Calculated properties

* tetragonal rutile SnO2, (001) in-plane biaxial strain of -0.5%: PBEsol+SOC calculated smallest direct gap 0.949 eV [expt.: unstrained SnO2 (P42/mnm): band gap = 3.6 eV (bulk)]
* ZnSiN2 [P3m1, trigonal], (0001) in-plane biaxial strain of +1%: PBEsol CBM effective mass 0.23 m₀
* Ag [Fm-3m]: PBEsol incompressibility 120 GPa [expt.: bulk modulus = 103 GPa (fcc, isothermal)]
* white tin (Sn), (001) in-plane biaxial strain of +0.8%: PET-OMAD-S (machine-learned potential) strain energy 1.096 meV/atom, direction-averaged in-plane stress σip (positive for tension) 0.805 GPa
* B2 OsHf: PET-MAD-S 1.6 (machine-learned potential) incompressibility 201 GPa
* B4 MgSe: PBE single-crystal elastic constant C33 68.71 GPa, single-crystal elastic constant C44 14.59 GPa, νH 0.344, polycrystalline longitudinal sound velocity 4.556 km/s, transverse sound velocity vt of the polycrystalline aggregate 2.224 km/s, Debye characteristic temperature from elastic data 248.1 K
* cubic BN, +1.2% axial strain in the [110] direction: WC hole effective mass mh* harmonically averaged over directions 0.572 m₀
* fluorite-type SrCl2 [Fm-3m, cubic]: PBE+D3(BJ) cell volume per atom 28.5 Å3/atom [expt.: volume = 28.23 Å³/atom (diffraction)]